formula; symmetry; functional; result; experiment
face-centered cubic platinum; -; DFT (PBEsol); bulk modulus B0 288 GPa; bulk modulus = 288.4 GPa (extrapolated to 0 K)
BiBO3; P21/c; r2SCANh; calculated bandgap 4.44 eV; -